Computed values

* MoPt2 in Immm, -1.5% uniaxial strain along [100], other dimensions held: MEAM (force field) (remark: without LO-TO splitting) highest optical phonon frequency at Γ 212 cm^-1
* ScPt6Cu in P4/mmm: HSE formation energy -0.68 eV per atom
* rhombohedral barium lutetium oxide (Ba3Lu4O9) in R3, +1.5% shear strain between [1-100] and [0001]: HISS+SOC calculated minimum direct band gap 5.695 eV; vs experiment: unstrained Ba3Lu4O9 (R3): band gap 5.64 eV (powder, diffuse reflectance)
* In2Ga2Se2STe in Cm: rVV10 bulk modulus B0 29 GPa
* tetragonal Ba-Ga-Al compound BaGa3Al in I4mm: MS2 volume per atom 22.5 Å3/atom
* cubic aluminum niobate in F-43m: PET-MAD-S 1.6 (machine-learned potential) bulk modulus B0 97 GPa
* tetragonal cadmium diarsenide in I4_122, -1.6% uniaxial strain along [001]: PET-OMAD-S (machine-learned potential) (remark: without LO-TO splitting) highest optical phonon frequency at Γ 249 cm^-1
* tetragonal Ta-Zn-Al compound TaZn2Al in P4/mmm: HISS+SOC calculated bandgap energy 0.00 eV
* trigonal magnesium yttrium copper phosphide (MgYCuP2) in P3m1: PET-MAD-S 1.6 (machine-learned potential) formation energy -1.07 eV per atom
* tetragonal CGe13 in I-4m2: DFT-LDA (remark: doubtful: it includes the strain energy of another functional's geometry) formation energy 0.22 eV per atom
* orthorhombic calcium lead antimonide (Ca2PbSb2) in Immm: r²SCAN (remark: without LO-TO splitting) highest optical phonon frequency at Γ 186 cm^-1
* monoclinic Cd4O8SiSn in P2/m: HSE (remark: doubtful: the cell and its end members may not have kept one structure) mixing energy relative to Cd2SnO4 and Cd2SiO4 in the Pbam structure 23.20 meV per atom
* V4Cr in R-3m: GGA-PBEsol (remark: without LO-TO splitting) highest optical phonon frequency at Γ 280 cm^-1
* rhombohedral cesium sodium lanthanum chloride (CsNa2LaCl6) in R3: r²SCAN (remark: doubtful) directionally averaged hole effective mass (harmonic mean) 3.021 m₀
* ZrCo2P2 in P-3m1: GGA-PBEsol c33 298.8 GPa, c44 105.3 GPa, direction-averaged Drude plasma frequency 4.044 eV, free-carrier plasma energy in the ab plane 3.833 eV, c-axis unscreened plasma energy 4.436 eV, (ρλ)_avg over directions 10.12 10⁻¹⁶ Ω m²
* trigonal magnesium mercury zinc oxide (MgHg2Zn3O6) in P3m1: GGA-PBEsol polycrystalline shear modulus in the Voigt-Reuss-Hill approximation 21.75 GPa, VRH Young's modulus 61.44 GPa, c11 140.5 GPa, c12 94.25 GPa, c13 95.39 GPa, c33 225.9 GPa